Computed values

PBE run on TaLaBa2O6 (No. 148), (0001) in-plane biaxial strain of +4.5%, no out-of-plane cell relaxation finished: computed minimum vertical band gap = 3.324 eV
GW (G₀W₀@PBE) run on ZnCd2MgS4 (No. 156) finished: computed minimum vertical band gap = 2.648 eV
HSE06@PBE run on PbK4I6 (No. 55) finished: computed minimum vertical band gap = 3.878 eV
MS2 run on MgGeO3 (No. 140), at a pressure of 10 GPa finished: computed minimum vertical band gap = 3.115 eV [observed: MgGeO3 (Pbca) at ambient pressure: optical gap = 5.68 eV (polycrystal, 295 K, diffuse reflectance)]